Computed values

Experimentally, ScAs (Fm-3m) has a = 5.464 Å (rock salt (NaCl-type), 300 K, powder XRD). Calculations on NaCl-type scandium arsenide with GGA-PBE yield a ρ_calc of 4.815 g/cm3, an average nearest-neighbor distance of 2.744 angstrom, a unit-cell edge length a of 5.489 angstrom and a mean Sc-site bond distance (CN = 6) of 2.744 angstrom.
Experimentally, Co2LaAs2 (I4/mmm) has a = 4.044, c = 10.52 Å (298 K, diffraction). Calculations on Co₂LaAs₂ in #139 with GGA-PBE yield a ρ_calc of 7.751 g/cm3, an average nearest-neighbor distance of 2.521 angstrom, a unit-cell edge length a of 4.062 angstrom, a cell parameter along the c axis of 10.56 angstrom and a mean Co-site bond distance (CN = 4) of 2.345 angstrom.
In the lab, YNbO4 (C2/c) shows a density of 5.52 g/cm³. Calculations on yttrium niobate (YNbO₄) in #115 with GGA-PBEsol yield a ρ_calc of 6.041 g/cm3, an average nearest-neighbor distance of 2.088 angstrom, a unit-cell edge length a of 3.555 angstrom, a cell parameter along the c axis of 5.347 angstrom and a mean Y-site bond distance (CN = 4) of 2.164 angstrom.
Calculations on Pb₂NBr in #166 with r²SCAN yield a ρ_calc of 8.846 g/cm3, an average nearest-neighbor distance of 2.761 angstrom, a unit-cell edge length a of 3.805 angstrom, a cell parameter along the c axis of 22.83 angstrom and a mean Br-site bond distance (CN = 6) of 3.280 angstrom.
In the lab, Al (Fm-3m) shows a density of 2.699 g/cm³ (298 K, hard drawn). With r²SCAN, we obtain for Al in R-3c a ρ_calc of 2.756 g/cm3, an average nearest-neighbor distance of 2.776 angstrom, a unit-cell edge length a of 9.047 angstrom, a cell parameter along the c axis of 5.505 angstrom and a mean Al-site bond distance (CN = 4) of 2.779 angstrom.
With GGA-PBE, we obtain for Rb₃SbSe₄ in #121 a ρ_calc of 2.965 g/cm3, an average nearest-neighbor distance of 2.860 angstrom, a unit-cell edge length a of 7.589 angstrom, a cell parameter along the c axis of 13.50 angstrom and a mean Sb-site bond distance (CN = 4) of 2.507 angstrom.
With GGA-PBE, we obtain for B₂AlP₂N in #156 a ρ_calc of 2.908 g/cm3, an average nearest-neighbor distance of 1.913 angstrom, a unit-cell edge length a of 3.158 angstrom, a cell parameter along the c axis of 8.234 angstrom and a mean N-site bond distance (CN = 3) of 1.878 angstrom.
As measured, LaOI (P4/nmm) has a = 4.144, c = 9.126 Å (PbFCl type). Calculations on PbFCl-type lanthanum oxyiodide with GGA-PBE yield a ρ_calc of 5.312 g/cm3, an average nearest-neighbor distance of 2.769 angstrom, a unit-cell edge length a of 4.162 angstrom and a mean I-site bond distance (CN = 18) of 4.182 angstrom.
With PBE+D3(BJ), we obtain for TaWS₂Se₂ in #156 a ρ_calc of 8.415 g/cm3, an average nearest-neighbor distance of 2.489 angstrom, a unit-cell edge length a of 3.291 angstrom, a cell parameter along the c axis of 24.69 angstrom and a mean Ta-site bond distance (CN = 6) of 2.490 angstrom.
Calculations on CrNb₂ZrN₄ in #8 with GGA-PBE yield a ρ_calc of 7.405 g/cm3, an average nearest-neighbor distance of 2.158 angstrom, a unit-cell edge length a of 12.40 angstrom, a unit-cell parameter b of 2.986 angstrom, a cell parameter along the c axis of 5.118 angstrom and a lattice angle β of the conventional cell of 114.3 deg.
With GGA-PBEsol, we obtain for wurtzite gallium bismuthide in #186 a ρ_calc of 7.314 g/cm3, an average nearest-neighbor distance of 2.736 angstrom, a unit-cell edge length a of 4.465 angstrom, a cell parameter along the c axis of 7.328 angstrom and a mean Bi-site bond distance (CN = 4) of 2.739 angstrom.
With GGA-PBEsol, we obtain for scandium tantalate (ScTaO₄) in #15 a ρ_calc of 7.353 g/cm3, an average nearest-neighbor distance of 1.945 angstrom, a unit-cell edge length a of 6.741 angstrom, a unit-cell parameter b of 10.55 angstrom, a cell parameter along the c axis of 4.926 angstrom and a lattice angle β of the conventional cell of 131.6 deg.